Computed values

* Ag1 H4 Na3 O4 [No. 8]: PBEsol volume 10 Å³ per atom
* AgBiO2 [P63/mmc]: MACE-MPA-0 (machine-learned potential) volume 19 Å³ per atom
* C1 Ge2 Pb2 [No. 8]: PET-OMAD-S (machine-learned potential) volume 23 Å³ per atom
* O6 Si2 Ti1 [No. 21]: LDA volume 15 Å³ per atom
* Cd1 S3 Zn2 [No. 119], (001) plane strained biaxially by -1%: PET-OMat-S (machine-learned potential) volume 22 Å³ per atom
* PdS [P42/mmc]: PET-OMat-S (machine-learned potential) volume 19 Å³ per atom; vs measured: PdS (P42/m): volume 17.07 Å³/atom (diffraction)
* Mg1 O2 Sn1 [No. 99]: PBE+D3(BJ) volume 17 Å³ per atom
* ordered Ge0.75Si0.25 [No. 115]: PBEsol volume 22 Å³ per atom
* ZnHgSSe [R3m]: LDA volume 23 Å³ per atom
* As3 Ga3 N4 Sb2 [No. 156], at a pressure of 3 GPa: r2SCAN+rVV10 volume 16 Å³ per atom
* Cd2 Ge1 Hf1 Li4 S8 [No. 6], at a pressure of 0.5 GPa: PET-MAD-S 1.6 (machine-learned potential) volume 22 Å³ per atom
* ZrGeO4 [Cmmm]: rSCAN volume 11 Å³ per atom; vs measured: ZrGeO4 (I41/a): volume 10.41 Å³/atom (diffraction)
* ScGaAl2N4 [P-42m]: SevenNet-l3i5+D3(BJ) (machine-learned potential) volume 12 Å³ per atom
* Cd4STe3 [Pm]: PBEsol volume 30 Å³ per atom
* Cu3 Mg1 O4 [No. 6]: PBEsol volume 11 Å³ per atom
* Ag4GeSe2S2 [P-421m]: SevenNet-0 (machine-learned potential) volume 23 Å³ per atom